Calculated properties

Mg3ZnS3O (Amm2)
functional: DFT (PBEsol)
density ρ: 3.198 g/cm³
mean distance to the closest neighbouring atom: 2.147 Å
cell parameter a: 3.634 Å
lattice parameter b: 9.047 Å
lattice constant c: 7.912 Å
average distance d$_{avg}$ from O to the 6 nearest atoms: 2.459 Å

ZrTe (P-6m2)
functional: DFT (PBE)
cell parameter a: 3.795 Å
lattice constant c: 3.890 Å
density ρ: 7.489 g/cm³
mean distance to the closest neighbouring atom: 2.930 Å
shortest interatomic distance d$_{min}$: 2.930 Å
lab value: a = 3.764, c = 3.86 Å (295 K, powder X-ray diffraction)